First-principles data

[BEEF-vdW] AgAlP2Se5S (P1): mean atomic volume = 25.4 Å3/atom
[HSEsol] ZrAuAl (P63/mmc): mean atomic volume = 18.0 Å3/atom
[LDA] Be5Pd (F-43m): mean atomic volume = 8.5 Å3/atom
[MACE-MPA-0 (machine-learned potential)] chalcopyrite BeCN2: mean atomic volume = 6.1 Å3/atom
[PET-OMat-S (machine-learned potential)] tetragonal SrSnO3 (I4/mcm): mean atomic volume = 13.8 Å3/atom [measured: SrSnO3 (Pnma): volume 13.07 Å³/atom (diffraction)]
[SevenNet-l3i5 (machine-learned potential)] Cs2K2OI2 (I4/mmm): mean atomic volume = 42.0 Å3/atom
[GGA-PBEsol] BaTiAs2 (P63/mmc): mean atomic volume = 23.6 Å3/atom
[SevenNet-l3i5 (machine-learned potential)] Zr2Mo3Ir (R-3m): mean atomic volume = 18.0 Å3/atom
[GGA-PBEsol] CaPt2Ge2 (I4/mmm): mean atomic volume = 18.7 Å3/atom
[PET-OMAD-S (machine-learned potential)] wurtzite BP (P63mc): mean atomic volume = 11.6 Å3/atom [measured: BP (F-43m): volume 11.68 Å³/atom (diffraction)]
[r²SCAN] Ti3MoRh2 (P4/mmm): mean atomic volume = 15.0 Å3/atom
[MACE-MPA-0 (machine-learned potential)] ordered Si3Sn0.5Ge1.5C (Fmm2): mean atomic volume = 18.5 Å3/atom